| formula | symmetry | system | theory | remark | result | measured |
|---|---|---|---|---|---|---|
| orthorhombic ZnSiN2 | Pna21 | interstitial N | r²SCAN with HSE06 band edges | - | zero phonon line (electron capture at charge +1) 2.68 eV; relaxation energy (electron capture at charge +1) 0.86 eV; emission peak if radiative (electron capture at charge +1) 1.82 eV; emission width at 300 K (electron capture at charge +1) 0.67 eV | - |
| yttrium thiophosphate | I41/acd, no. 142 | - | r2SCAN | - | volume 23 Å³ per atom | volume = 22.47 Å³/atom (diffraction) |
| KTaS5 | P21/c | As on S's site, site 4e at 0.45 0.08 0.05 | r²SCAN with HSE06 band edges | - | unpaired electrons (charge +1) 0.00; unpaired electrons (charge 0) 1; unpaired electrons (charge -1) 0.00 | - |
| K6Na3AlSb4 | P63/mmc, no. 194 | (0001) surface, top layer a half layer of Sb, then 3 K | r²SCAN+rVV10 | - | tensile surface stress averaged over directions 0.1 N/m | - |
| Sr3Ga4O9 | P-1, no. 2 | Li_Sr, atomic position 2i: 0.06, 0.05, 0.19 | DD-RSH-CAM | - | zero phonon line (electron capture at charge 0) 3.73 eV; relaxation energy (electron capture at charge 0) 1.31 eV; mean phonon energy (electron capture at charge 0) 53 meV; lower bound on the Huang Rhys factor (electron capture at charge 0) 24.5; classical barrier to nonradiative capture (electron capture at charge 0) 1.12 eV; emission peak if radiative (electron capture at charge 0) 2.42 eV | - |
| Rb2PtS2 | Immm, no. 71 | (001) surface, top layer Rb, then PtS2, from the bulk band edges | HSE06 | The ionisation energy lies outside the usual range, so it may be wrong | electron affinity -0.1 eV | - |
| In2MoO6 | P42/mnm | self-trapped electron | r2SCAN | no self-trapped carrier was found | trapping energy 0.00 eV | - |
| Sc0.25Y0.75B12 | Fm-3m, no. 225 | chemically disordered alloy | r2SCAN | - | volume 8 Å³ per atom | - |
| 2H-silver cobalt oxide | P63/mmc, no. 194 | v_O, at the allowed chemical potentials that minimize its formation energy | r²SCAN with HSE06 band edges | further charges may be stable | formation energy with Fermi level at valence band top (charge 0) 2.43 eV | - |
| C18H12CuKN2O2 | P-1, no. 2 | (011) surface, top layer H (out of COH), then H (out of CH2), C (out of CuC2NH), CH (out of C4H), C (out of CH2), N, 2 H (out of CH2), 3 C (out of C4H), CuCNH (out of CuC2NH), CH (out of CH2), C, 2 C, CO (out of COH) and C2H | r²SCAN+rVV10 | - | surface energy 0.1 J/m² | - |
| Ba2Ge | Pnma, no. 62 | Li_i | r²SCAN with HSE06 band edges | - | transition level above valence band (+1/0) 0.31 eV; transition level below conduction band (+1/0) 0.00 eV | - |
| CdZn4Se4S | Imm2, no. 44 | v_S | r²SCAN with HSE06 band edges | further charges may be stable | transition level above valence band (+2/0) 0.89 eV; transition level below conduction band (+2/0) 1.40 eV | - |
| CdBeS2 | Pna21, no. 33 | Li_Cd | DD-RSH-CAM | further charges may be stable | transition level above valence band (+1/-1) 0.64 eV; transition level below conduction band (+1/-1) 3.51 eV | - |
| hexagonal lanthanum oxide | - | Si_La–v_La | r2SCAN | the host may rearrange around Si_La–v_La(0); Si_La–v_La can rearrange into a lower defect | metastable transition level above valence band (0/-1) 0.60 eV | - |
| BaIn | Cmcm, no. 63 | (010) surface, top layer Ba, then Ba and 2 In | r2SCAN | - | surface energy 0.4 J/m² | - |
| BaMg2InSn | P4/nmm, no. 129 | (001) surface, top layer Ba, then Sn and, on the other side, top layer Mg, then 2 In | r2SCAN | - | mean surface energy 0.68 J/m²; mean tensile surface stress averaged over directions 0.1 N/m | - |